CrVO4-type VFeO₄, [010], [001] shear strain component = +1.5%
functional: DFT-PBEsol
max. atomic spin moment m_s: 3.849 Bohr magnetons
energy difference ΔE with respect to the unstrained lattice: 0.520 meV atom⁻¹
τ_shear: 0.940 GPa
observed: unstrained VFeO4 (P-1): ordered moment 4.51 μB (for Fe, the largest of three sites, along the ellipse's major axis, at 2 K, by neutron diffraction)

NiCo₅Fe₂ (P4/mmm, no. 123)
functional: EAM (force field)
arithmetic mean of the Voigt and Reuss shear moduli: 53.72 GPa
E_VRH: 145.1 GPa
elastic tensor component C11: 266.0 GPa
elastic tensor component C12: 70.58 GPa
elastic tensor component C13: 150.2 GPa
elastic tensor component C33: 180.8 GPa

CrHfN₂ (P-3m1, no. 164)
functional: DFT (r2SCAN)
density: 10.13 g/cm3
average nearest-neighbour interatomic distance: 2.175 Å
a: 3.058 Å
lattice parameter c: 5.232 Å
avg. NN distance at the Cr site (6 neighbors): 2.153 Å

ordered Sn₀.₆₂₅Si₀.₃₇₅ (P3m1, no. 156)
functional: GFN1-xTB (tight binding)
atomic volume: 28.9 Å³ per atom

PdCo2 (P63/mmc)
functional: EAM (force field)
atomic volume: 12.7 Å³ per atom

2H delafossite GaCuO₂, under biaxial strain of -0.5% in the (0001) plane
functional: PET-OMAD-S (machine-learned potential)
remark: without LO-TO splitting
highest Γ-point phonon frequency: 746 1/cm
observed: unstrained GaCuO2 (rhombohedral delafossite, R-3m): highest zone-centre phonon 729 cm⁻¹ (Raman spectroscopy)

CoTl₂F₅ (Cmcm, no. 63)
functional: DFT (r2SCAN)
theoretical band gap on the k-point mesh, which may exceed the true gap (0 if below 0.1 eV): 1.03 eV

SnGe₄SiN₈ (C2/m, no. 12), (010) plane strained biaxially by +2.4%, remaining dimensions unchanged
functional: DFT-PBE
reciprocal of the direction-averaged inverse hole effective mass: 0.789 m₀
energy difference ΔE with respect to the unstrained lattice: 17.62 meV atom⁻¹
average in-plane stress (tensile positive): 11.17 GPa

SnRb₂F₆ (P-3m1, no. 164), at the lattice parameters of Rb₂GeF₆
functional: DFT-PBE
electron band mass: 0.70 m₀

CrCo₂CuO₄ (C2/m, no. 12)
functional: DFT-PBEsol
E_f: -0.92 eV atom⁻¹

LaC₆ (P6₃/mmc, no. 194)
functional: MACE-MPA-0 (machine-learned potential)
E_f: -0.13 eV atom⁻¹

AlNbTiC (P-3m1, no. 164), ε_[0001] = -1.5%, uniaxial
functional: DFT (r2SCAN)
atomic volume: 14.1 Å³ per atom